Calculated properties

Compound	Space group	Case	Functional	Result	experiment
K2CuGa3Se6	C2/c	-	MS2	theoretical direct band gap 1.52 eV	-
Bi2Ga4O9	Pbam	-	revPBE+D3	formation energy from the elements -1.62 eV/atom	-
demicheleite-(I) (BiSI)	Pnma	-	HSE06+D3	V/N 28.6 A^3/atom	volume = 29.62 Å³/atom (diffraction)
Pb4V2O4(Se2O5)(SeO3)4	Fdd2	-	rVV10	V/N 15.3 A^3/atom	volume = 15.07 Å³/atom (296 K, diffraction)
beta-Na2S2	P6_3/mmc	-	rVV10	V/N 21.9 A^3/atom	Na2S2 (R-3m): volume = 26.23 Å³/atom (diffraction)
AlBr3	P2_1/c	-	r²SCAN+rVV10	E_coh 3.27 eV/atom	cohesive energy = 2.95 eV per atom (heats of formation)
Be3Mn4Si3O12S	P-43n	-	optB86b-vdW	elastic stiffness constant C33 158 GPa; elastic stiffness constant C44 50.6 GPa; elastic stiffness constant C66 50.6 GPa	-
filled skutterudite LaFe4Sb12	-	-	revPBE	formation energy from the elements -0.19 eV/atom	-
Nb2CAs MAX phase	-	-	HSE06	B0 230 GPa	bulk modulus = 224 GPa (295 K, synchrotron X-ray diffraction in a diamond anvil cell to 41 GPa)
rock salt RbI	-	on the r2SCAN+rVV10 structure	r²SCAN+rVV10 with independent particles and HSE06's gap, at 589 nm	refractive index 1.73; double refraction 0.000	refractive index = 1.615 (at 2000 nm)
cubic TlMnCl3	-	-	PBEsol	length of lattice vector a 4.911 Å	a = 5.025 Å (X-ray powder photographs)
hcp Sc	P63/mmc	-	r²SCANh	characteristic Debye temperature Θ 419 K	Debye temperature = 345.3 K (α, hcp, at 0 K)
TlInP2Se6	P-1	-	vdW-DF2	formation energy from the elements -0.24 eV/atom	-
OsSb2	Pnnm	on the r2SCAN structure	mBJ	theoretical band gap 0.55 eV	band gap = 0.2 eV
C15 HfZn2	Fd-3m	-	r²SCAN+D4	net magnetization 0.34 μ_B/atom	-
B6P	R-3m	on the r2SCAN structure	G0W0 from r²SCAN	theoretical band gap 3.38 eV	band gap = 3.4 eV (rhombohedral, 298 K, indirect)